First-principles data

half-Heusler TiNiSi by GGA-PBE → volume 14.4 Å³/atom; vs experiment: TiNiSi (Pnma): volume = 13.19 Å³/atom (diffraction)
LaYAl2O6 [P4/mmm] by GGA-PBEsol → cell parameter a 3.733 angstrom, unit-cell edge length c 7.462 angstrom, mass density 6.032 g/cc, average nearest-neighbor distance 2.010 angstrom
Zn6SSe5 [Cm] by Stillinger-Weber (force field) (remark: without LO-TO splitting) → highest Γ-point phonon frequency 432 cm^-1
Cd2Sn2SSe3 [R3m] by PET-MAD-S 1.6 (machine-learned potential) → formation enthalpy -0.54 eV per atom